Q: What does r2SCAN meta-GGA give for Ba4CaO4 (space group I4/m)?
A: The incompressibility is 44 GPa.

Q: What does r²SCAN+U+rVV10 give for a (111)-oriented surface of Ti(OH)4 (space group Fdd2, orthorhombic)?
A: The E_surf is 0.49 J/m^2.

Task: estimate the r2SCAN meta-GGA result for BaLa2Ni3Sn6 (space group Cmcm, orthorhombic).
Answer: formation enthalpy -0.63 eV per atom

Task: estimate the r²SCAN+rVV10 result for ε-bismuth sesquioxide.
Answer: atomic volume 17.3 Å³ per atom
Experiment gives it a volume of 17.62 Å³/atom (293 K, diffraction).

Q: What does r2SCAN meta-GGA give for the (110) surface of Y2Pd (space group I4/mcm)?
A: The work function is 3.07 eV.

Task: estimate the r2SCAN meta-GGA result for a (100)-oriented surface of Ba8SnO6 (space group I4/mmm, tetragonal).
Answer: E_surf 0.40 J/m^2

Task: estimate the r²SCAN+rVV10 result for TaNBrCl (space group C2/m, monoclinic).
Answer: atomic volume 22.2 Å³ per atom

Task: estimate the r2SCAN meta-GGA result for Ba2ZnGa (space group P21/m, monoclinic).
Answer: formation enthalpy -0.34 eV per atom

Task: estimate the r2SCAN meta-GGA result for Os2VAl (space group Fm-3m, cubic).
Answer: magnetization M 0.00 μB per atom

Task: estimate the G0W0 from HSE06 result for chalcopyrite cadmium germanium diarsenide (start: HSE06).
Answer: smallest direct quasiparticle gap from G0W0 on top of HSE06 0.53 eV and G0W0 offset of the lowest direct gap above the band gap (HSE06 starting point) 0.00 eV
As measured, CdGeAs2 (I-42d) has a band gap of 0.55 eV (chalcopyrite).

Q: What does r²SCAN+U give for GaCrMo2O8 (space group Immm)?
A: The energy above the convex hull of competing phases is 6 meV/atom.

Task: estimate the HSE06 hybrid DFT result for TbAgSe2 (space group Pnma) (remark: 4f levels left out).
Answer: calculated smallest valence-to-conduction band separation at the same k-point 2.68 eV and calculated E_g^SOC 2.56 eV

Q: What does HSE06 hybrid DFT give for CsHfReN4 (space group R-3m, rhombohedral)?
A: The calculated bandgap is 2.85 eV.

Task: estimate the r2SCAN meta-GGA result for Li4BrCl3 (space group Pm-3m).
Answer: theoretical density 2.51 g/cm^3, energy above the convex hull of competing phases 14 meV/atom and E_coh 3.42 eV per atom

Q: What does r²SCAN+rVV10 give for HgSn9Se18 (space group R-3m, rhombohedral)?
A: The incompressibility is 29 GPa.

Q: What does r2SCAN meta-GGA give for Hf3SnN2 (space group P63/mmc, hexagonal)?
A: The formation enthalpy is -1.36 eV per atom.